crystal	symmetry	theory	mean atomic volume [Å^3/atom]	experimental value
Ag2BaGeS4	I-42m	r²SCAN	23.7	volume = 23.36 Å³/atom (diffraction)
KMoF4	#127	r²SCAN	16.7	-
ScSiSe3	#148	r2SCAN+rVV10	24.3	-
Hf5RhGe3	P63/mcm	r²SCAN	18.4	-